Computed values

Compound	Space group	Method	Bulk modulus B [GPa]	lab value
Cr3C2	Pnma	DFT (PBEsol)	350	bulk modulus 319 GPa (polycrystal, ultrasonic interferometry)
PbBrF	P4/nmm	vdW-DF2, Reuss's bound, as under hydrostatic pressure	29	-